| Formula | Space group | Case | experimental value | Theory | Remark | Result |
|---|---|---|---|---|---|---|
| rhombohedral scandium tantalum carbide (ScTaC2) | R-3m | (11-20) surface, 4.8-Å-thick slab | - | DFT (PBEsol) | - | E_surf 3.63 J/m² |
| Pd | - | (111) film, about 9 Å thick, with Co for the outermost Pd | - | DFT (PBEsol) | - | density of states within about 0.2 eV of the Fermi energy 1.366 states/eV per atom; spin polarization near EF -78.29 %; highest spin moment of any atom 2.097 μB |
| indium mononitride (InN) | - | - | band gap 0.7 eV (photoluminescence) | HSEsol | - | theoretical bandgap energy 0.65 eV |
| rhombohedral manganese nickel titanium oxide (MnNiTi2O6) | R3 | neutral Va_Mn defect, 40 atoms per supercell | - | revPBE | - | net μ_spin per cell 5 μB; highest spin moment of any atom 4.203 μB |
| LaIn3 | Pm-3m | neutral In vacancy, 32-atom cell, La-rich | - | r2SCAN meta-GGA | - | E_form 0.67 eV |
| half-Heusler TiCoSb | F-43m | (110) surface, 12.5 Å film | - | DFT (PBE) | - | theoretical bandgap energy 0.26 eV |
| tetragonal lanthanum bismuth aluminum oxide (LaBiAl2O6) | I-42m | - | - | DFT (PBEsol) | - | theoretical largest eigenvalue gap in the neighborhood of the Fermi level 2.514 eV; theoretical energy of the lowest unoccupied state relative to the highest occupied state 2.514 eV |
| HfSn3Si2Ge2O16 | Pmm2 | - | - | vdW-DF-cx | doubtful: it includes the strain energy of another functional's geometry | E_form -2.22 eV/atom |